formula & symmetry & case & method & remark & result & observed \\
\hline
Ca3NSb & Pm-3m & on the lattice of Ca3NBi & LDA & - & bulk modulus 62 GPa & - \\
Sn₂O₃ & P2₁/c, no. 14 & at the lattice parameters of Pb₂O₃ & r2SCAN & doubtful & me* 1.21 m₀ & - \\
LiAg₇ & Fm-3m, no. 225 & -0.8% [110] uniaxial strain & LDA & - & density of states N(E) averaged over approximately EF ± 0.2 eV 0.274 states/eV per atom; energy difference ΔE with respect to the unstrained lattice 0.454 meV/atom; uniaxial normal stress (compression negative) -1.000 GPa & - \\
Hf₂ZrTiO₈ & P-42m, no. 111 & -3% [110] uniaxial strain & MACE-MPA-0 (machine-learned potential) & - & mean atomic volume 11.1 Å3/atom & - \\
CsCl-type GdAu & - & under 4 GPa pressure & LDA & - & net spin moment 3.52 μB/atom & - \\
Co₂SiO₄ & Fd-3m, no. 227 & under biaxial strain of +0.8% in the (110) plane & PET-OMat-S (machine-learned potential) & - & mean atomic volume 9.9 Å3/atom & unstrained Co2SiO4 (Pnma): volume 10.57 Å³/atom (diffraction) \\
HfSi4C5 & I-4 & - & PET-MAD-S 1.6 (machine-learned potential) & - & frequency of the lowest Γ-point optical mode (negative values denote imaginary frequencies) 207.2 cm^-1 & - \\
S & P3₁21, no. 152 & - & GW (G₀W₀@PBE) & - & computed Eg 4.34 eV & S (Fddd): band gap 2.65 eV (298 K) \\
Nb₂O₅ & Pmmn, no. 59 & under biaxial strain of +1.5% in the (010) plane & SevenNet-0+D3(BJ) (machine-learned potential) & - & mean atomic volume 14.7 Å3/atom & unstrained Nb2O5 (C2/c): volume 11.91 Å³/atom (diffraction) \\
BaMnSb₂ & I4/mmm, no. 139 & - & PBE & - & mean atomic volume 30.7 Å3/atom & volume 31.22 Å³/atom (diffraction) \\
RbYAg₈ & C2/m, no. 12 & - & PET-OMAD-S (machine-learned potential) & - & arithmetic mean of the Voigt and Reuss shear moduli 15.63 GPa; isotropic Young's modulus in the Voigt–Reuss–Hill (VRH) scheme 43.01 GPa & - \\
sodalite-type MgO & - & - & SevenNet-l3i5 (machine-learned potential) & - & mean atomic volume 15.0 Å3/atom & MgO (Fm-3m): volume 9.28 Å³/atom (77 K, diffraction) \\
BaBPF10 & P-62m & - & r2SCAN & - & computed minimum direct band gap 8.156 eV & - \\
Sb₁₀Te₃ & R-3m, no. 166 & under biaxial strain of +1.5% in the (0001) plane & LAK & - & density of states N(E) averaged over approximately EF ± 0.4 eV 0.187 states/eV per atom & - \\
Na3TaSe4 & I-43m & - & r2SCAN & - & frequency of the lowest Γ-point optical mode (negative values denote imaginary frequencies) 58.48 cm^-1 & - \\
ordered Hf₀.₅Zr₀.₅N & P4/mmm, no. 123 & (001) biaxial strain, ε∥ = +1.6%, ε⊥ = 0 & PW91 & - & density of states N(E) averaged over approximately EF ± 0.2 eV 0.333 states/eV per atom; mean Fermi velocity ⟨vF⟩ 9.524 10⁵ m/s; energy difference ΔE with respect to the unstrained lattice 11.34 meV/atom; mean in-plane stress (negative in compression) 9.390 GPa & - \\